With PBEsol, we obtain for Sc3IrGa2AlGe2 in Amm2, orthorhombic a lowest Γ-point phonon frequency excluding acoustic modes (imaginary reported as negative) of 116.6 cm^-1, an EPC constant λ of 0.240 and a mean free path le of conduction electrons at 300 K of 8.693 nm.

Calculations on ZrSn2S2Se4 in C2/m, monoclinic with r2SCAN+D3(BJ) yield an enthalpy of formation of -0.83 eV/atom.

Calculations on Na2CdZrO4 in I-4 with PBEsol yield a C33 of 66.99 GPa, a C44 of 30.86 GPa, a polycrystalline Poisson's ratio ν (Hill average) of 0.361, an isotropic aggregate VP of 4.564 km s⁻¹, a transverse sound velocity vt of the polycrystalline aggregate of 2.128 km s⁻¹ and a Debye temperature from elastic wave velocities of 282.9 K.

With r²SCAN, we obtain for Sr6ZrO8 in Fm-3m (+4.5% uniaxial strain along [111], other dimensions held) (remark: without LO-TO splitting) an ω_max(Γ) of 557 cm^-1.

Calculations on KCaI2Br in P1 with PET-OMat-S (machine-learned potential) yield a cell volume per atom of 43.8 Å³/atom.

Calculations on ScSbO4 in P2/c with vdW-DF (remark: doubtful: it includes the strain energy of another functional's geometry) yield an enthalpy of formation of -2.27 eV/atom.

Calculations on NaAgCdPbO4 in I-4, tetragonal with revTPSS yield an electronic density of states near the Fermi level (within about 0.4 eV) of 0.521 states/eV per atom.

With HSE06, we obtain for YHfIr2 in P4/mmm, tetragonal a cell volume per atom of 18.6 Å³/atom.

With HISS, we obtain for Ta2Ge in I4/mmm, tetragonal a calculated band gap of 0.00 eV. In the lab, Ta2Ge (phase not stated) shows a band gap of 0 eV (a metal, no gap).

Calculations on LiVF6 in Fm-3m, cubic with DD-PBE0 yield a calculated band gap of 8.01 eV.

With r2SCAN-L, we obtain for Y2OH4 in R-3m, rhombohedral a calculated minimum direct energy gap of 1.595 eV.

Calculations on Ba2LaTaO6 in R-3, rhombohedral (-3% (0001) biaxial strain) with r²SCAN yield a strain perpendicular to the (0001) plane of 4.173 %.

Calculations on rhombohedral KNbO3 (+3% uniaxial deformation along [11-20]) with LDA yield an E_strained − E_unstrained of 6.414 meV per atom and a uniaxial stress σ (positive in tension) of 6.196 GPa.

Calculations on GaAl2Te3 in C2/m with rMGGAC yield a directional harmonic mean hole mass ⟨1/mh*⟩⁻¹ of 0.546 m₀.

With HSE06, we obtain for BaCa3SbTe2Cl in Immm an average distance d_avg from Ca to the 6 nearest atoms of 3.252 Å.

With HSE06+BSE, we obtain for SrCaAl2Si2O8F2 in C2, monoclinic an index of refraction at 589 nm (excitons included) of 1.751.

Calculations on TaW2Mo3 in P4/mmm, tetragonal with TPSS yield a cell volume per atom of 16.1 Å³/atom.

Calculations on TiPdGe in F-43m with WC yield a calculated band gap of 0.68 eV.

With revPBE0, we obtain for BaLaS2F in P4/nmm (-0.5% biaxial strain in the (100) plane) a lowest Γ-point phonon frequency excluding acoustic modes (imaginary reported as negative) of 16.00 cm^-1.

With PBEsol, we obtain for Ba3TiSn2O9 in P-3m1 an enthalpy of formation of -2.62 eV/atom.

Calculations on CaCdCu4O6 in Pmm2, orthorhombic (ε_biax = +3% in the (100) plane, all other strains zero) with PET-OMAD-S (machine-learned potential) (remark: without LO-TO splitting) yield an ω_max(Γ) of 589 cm^-1.

With PBEsol, we obtain for ScTaO4 in P2/c, monoclinic (with the lattice vectors of ScBiO4) a static dielectric constant ε0 of 39.8.

With PET-OMAD-S (machine-learned potential), we obtain for Pt3Pd5 in R-3m, rhombohedral a K0 of 232 GPa.

Calculations on Si-III (+2.4% uniaxial deformation along [111]) with r²SCAN yield a cell volume per atom of 18.6 Å³/atom. In experiments on unstrained Si (Ia-3), the volume is 18.26 Å³/atom (diffraction).